Computed values

DFT-r2SCAN predicts that Ba₂PdS (Imma) has a volume of 34 A^3/atom. MACE-MPA-0 (machine-learned potential) predicts that Nb₄Si₂BC (P312) (remark: without LO-TO splitting) has an ω_max(Γ) of 557 cm-1. DFT-PBEsol predicts that Cs₂IrCl₂Br₄ (I4/mmm) has a ΔE_f of -1.2 eV/atom. DFT-PBEsol gives BaSbO3 (Pm-3m) (at 2 GPa) a computed bandgap energy of 0.0 eV. In experiments on BaSbO3 (breathing-distorted cubic perovskite, Fm-3m) at ambient pressure, the smallest direct gap is 2.54 eV (powder, 300 K, diffuse reflectance spectroscopy). r2SCAN+rVV10 gives Pb₂In₂S₃Po₂ (P3̄m1) (+2.4% (0001) biaxial strain, out-of-plane dimension fixed) a computed bandgap energy of 0.3 eV. DFT (LDA) predicts that In₄NPSb₂ (R3m) ((0001) plane strained biaxially by -3%) has a DOS within ~0.2 eV of E_F of 0.209 states/eV per atom, a ΔE vs. the undeformed cell of 15.49 meV per atom and a half-trace of the in-plane stress tensor (compression negative) of -3.125 GPa. MACE-MPA-0 (machine-learned potential) gives ScCuTe₂ (R3̄m) a lowest zone-center optical phonon frequency (negative if imaginary) of -49.54 cm-1. DFT-PBEsol predicts that Co2NiGa3 (P4/mmm) (-1% biaxial strain in the (001) plane) has a DOS within ~0.2 eV of E_F of 0.494 states/eV per atom, a ΔE vs. the undeformed cell of 0.606 meV per atom and a half-trace of the in-plane stress tensor (compression negative) of -0.886 GPa. DFT (LDA) predicts that Hf2TiW3C2 (P3m1) has a computed bandgap energy of 0.0 eV. AM05 gives KNaPH (P3m1) (uniaxially strained by +1.5% along [112̄0]) a computed minimum direct band gap of 1.448 eV. SevenNet-l3i5 (machine-learned potential) predicts that Ga3Al2N3Sb2 (Cm) has a G_H of 17.89 GPa, a modulus of elasticity (Hill average) of 47.16 GPa, a Voigt-Reuss-Hill Poisson ratio ν_VRH of 0.318, a polycrystalline P-wave velocity of 3.617 km s⁻¹, a transverse elastic wave velocity in the polycrystal of 1.868 km s⁻¹ and an elastic-constant Debye temperature T_D of 238.6 K. DFT-HSE06 predicts that ZnS (P6₃mc) has a unit-cell parameter a of 3.832 Å, a c-axis lattice parameter of 50.12 Å, a crystallographic density D_x of 4.061 g/cm3 and a mean nearest-neighbour distance of 2.347 Å. Measurements on ZnS (P63mc) find a = 3.82, c = 50.08 Å (16-layer polytype, diffraction). Measurements on ZnS (phase not stated) find a density of 4.1 g/cm³. DFT-PBEsol gives Y₂Sc₃GaN₆ (Pm) (remark: doubtful: the gap is so narrow that the bands may be inverted) an electron band mass of 0.19 m0. DFT-PBEsol predicts that InSn₃ (I4̄2d) has a computed bandgap energy of 0.0 eV. rev-vdW-DF2 predicts that TiSe2 (R3m) (at 0.5 GPa) has a computed bandgap energy of 0.0 eV. In experiments on TiSe2 (1T, normal (undistorted) phase, P-3m1) at ambient pressure, the band gap is 0.08 eV (single crystal, ARPES). vdW-DF2 gives Sr₃CaO (Pm3̄m) a Voigt-Reuss-Hill Poisson ratio ν_VRH of 0.312.